Calculated properties

Crystal, Symmetry, System, lab value, Functional, Computed bandgap energy [eV]
MgO, Fm-3m, -1% biaxial strain in the (111) plane, unstrained MgO (Fm-3m): band gap = 7.77 eV (reflectance), GGA-PBE, 4.87